PtSSe (C2/m), +1.2% biaxial strain in the (100) plane by PET-OMat-S+D3(BJ) (machine-learned potential) -> energy difference ΔE with respect to the unstrained lattice 3.551 meV atom⁻¹, average in-plane stress (σ_xx + σ_yy)/2 (tensile > 0) 2.218 GPa
trigonal Li₂GaO₂F (P3̄m1, No. 164) by TASK -> electron band mass 0.60 m₀
tetragonal CsInSe₂ (I4̄m2, No. 119) by MS2 (remark: doubtful: it includes the strain energy of another functional's geometry) -> E_form -1.0 eV/atom
triclinic TiGe₃N₄O₂ (P1, No. 1) by r2SCAN+D3(BJ) -> average electronic part of the relative permittivity 4.220, direction-averaged n(0) 2.054
cubic perovskite KTaO₃, under +1.8% shear between [001] and [110] by hybrid DFT (HSE06) -> calculated minimum direct band gap 4.094 eV [experiment: unstrained KTaO3 (Pm-3m): smallest direct gap = 4.35 eV (single crystal, spectroscopic ellipsometry)]
ScAlB4 (P6/mmm), 2 + 2 superlattice by DFT-PBEsol -> resistivity ρ at 300 K 9 uOhm cm
cubic Pt₇Mg (Fm3̄m, No. 225) by optB86b-vdW -> E_form -0.3 eV/atom [experiment: formation enthalpy = -211.2 kJ/mol (powder, 298 K, solution calorimetry in liquid tin)]
monoclinic Ge₂STe (Cm, No. 8) by DFT-PBEsol -> cell length a 7.129 Å, b 3.982 Å, unit-cell edge length c 6.801 Å, calculated density 5.558 g/cm³, mean NN distance 2.592 Å, lattice angle β of the conventional cell 109.3 degrees